Calculated properties

## Bi2OSe2 (space group P4/nmm)
HSE06 hybrid DFT results
calculated least direct gap: 1.11 eV
calculated band gap with spin-orbit coupling: 0.46 eV

## Zr2MgO5 (space group Cmcm, orthorhombic)
HSE06 hybrid DFT results
energy of formation: -3.4 eV per atom

## Ti3ZrAs2 (space group I4mm, tetragonal)
r2SCAN meta-GGA results
energy of formation: -1.0 eV per atom

## CoW3B3 (space group Cmcm, orthorhombic)
r2SCAN meta-GGA results
density: 14.94 g/cm³
energy above competing phases: -12 meV/atom
cohesive energy: 7.17 eV/atom
states at Fermi level: 0.38 per eV per atom

## BaCu2S2 (space group Pnma)
r2SCAN+rVV10 results
volume: 19 Å³ per atom
measured: volume 19.67 Å³/atom (diffraction)

## Sm2Cu2Cd (space group P4/mbm)
r2SCAN+rVV10 results
volume: 22 Å³ per atom

## V2TiC (space group Cmcm, orthorhombic), N at infinite dilution
r2SCAN meta-GGA results
heat of solution of N on C's site: -2.76 eV
heat of solution of N on C's site at saturation: 1.11 eV
change of volume by one atom of N on C's site: -1.2 Å³

## CuZn2AlS4 (space group I-42m)
r2SCAN+rVV10 results
bulk modulus: 86 GPa